DFT results

| crystal | symmetry | system | theory | remark | result | measured |
|---|---|---|---|---|---|---|
| KTaN2 | I-42d, No. 122 | - | r2SCAN | - | B_0 60 GPa | - |
| Sr6C32F7 | R3, No. 146 | - | r2SCAN | - | ρ 2.75 g/cm3; E_hull (compound itself excluded from the hull) 59 meV/atom; cohesive energy (E_coh) 6.75 eV per atom; N(E_F) 0.21 per eV per atom | - |
| BP | P63mc, No. 186 | - | r2SCAN | - | modulus of elasticity in shear 174 GPa; E 389 GPa | BP (F-43m): shear modulus = 136 GPa, Young's modulus = 324 GPa |
| EuB2O4 | Pccn, No. 56 | - | r2SCAN | - | cell volume per atom 11.4 A^3/atom | EuB2O4 (Pbcn): volume = 12.34 Å³/atom (diffraction) |
| GaAlS2 | C2/c, No. 15 | - | HSE06 | - | calculated direct band gap 2.35 eV; bandgap calculated with spin–orbit coupling (SOC) 2.28 eV | - |
| KNi2CoO4 | Cmmm, No. 65 | - | r2SCAN+U+rVV10 | - | ρ 5.82 g/cm3; E_hull (compound itself excluded from the hull) 129 meV/atom | - |
| SrMgPI | P3m1, No. 156 | - | r2SCAN | - | cell volume per atom 30.9 A^3/atom | - |
| CsSc3Zr4N8 | R-3m | - | r2SCAN+rVV10 | - | net magnetization 0.00 Bohr magnetons per atom | - |
| Hf2As4O13 | P21, No. 4 | - | derived from HSE06, and from the study of self-trapping (r2SCAN, with the carrier's self-interaction removed), with any spin-orbit correction | - | calculated band gap (including any spin-orbit correction) minus the self-trapped electron level depth 1.56 eV | - |
| CdZn3O4 | Cmcm | - | the study of doping limits (r2SCAN, against HSE06's band edges) | - | n-type Fermi-level limit below E_C -1.54 eV | - |
| Ac3AlTe6 | P21212, No. 18 | - | r2SCAN | - | net magnetization 0.00 Bohr magnetons per atom | - |
| Sr5Bi2SnO12 | P21/c, No. 14 | - | r2SCAN | - | net magnetization 0.00 Bohr magnetons per atom | - |
| CsBiTe2 | P63/mmc | - | HSE06 | - | calculated band gap 1.62 eV | - |
| InAl3As4 | Pmn21, No. 31 | - | r2SCAN | - | modulus of elasticity in shear 39 GPa; E 100 GPa | - |
| Lu2Y2C3 | I213 | - | r2SCAN+rVV10 | - | net magnetization 0.00 Bohr magnetons per atom | - |
| La2YO3 | P-3m1, No. 164 | - | r2SCAN | - | net magnetization 0.00 Bohr magnetons per atom | - |
| Co4Ni5Pt9 | Cmmm | - | r2SCAN | - | largest site-resolved magnetic moment 2.22 μ_B; saturation magnetization 0.77 T; absolute value of the spin polarization at E_F 65 %; energetic preference for ferromagnetism over the lowest-lying alternative ordering 6 meV per magnetic atom | - |
| kyanite (Al2SiO5) | - | interstitial Ar atom (Ar_i) | the study of a defect (r2SCAN, against HSE06's band edges) | - | ΔE_f of the defect at midgap under optimal growth conditions for its formation 8.92 eV; ΔE_f of the interstitial (E_F at mid-gap, μ of the pure element) 8.92 eV | - |
| NaMoO3 | Pnma, No. 62 | - | r2SCAN | - | ρ 4.90 g/cm3; cohesive energy (E_coh) 5.24 eV per atom; N(E_F) 0.225 per eV per atom | - |
| YHf2WRe5 | C2221, No. 20 | - | r2SCAN | - | modulus of elasticity in shear 72 GPa; E 197 GPa | - |
| Hf5GaSb3 | P63/mcm, No. 193 | - | r2SCAN | - | ρ 12.00 g/cm3; E_hull (compound itself excluded from the hull) -8 meV/atom; cohesive energy (E_coh) 5.32 eV per atom; N(E_F) 0.35 per eV per atom | density = 12.398 g/cm³ (hexagonal, X-ray density) |
| Ta2Sb (001) | P4/nmm, No. 129 | - | r2SCAN | - | work function φ 4.53 eV | - |
| RbDyO2 | P63/mmc | (0001) surface | r2SCAN | 4f levels left out | ionization energy (IE) calculated with a semilocal XC functional 1.55 eV; CBM depth below vacuum (semi-local functional) -2.76 eV | - |
| Ra2ZrTaO6 | P63/mmc, No. 194 | - | r2SCAN | - | calculated band gap 0.37 eV | - |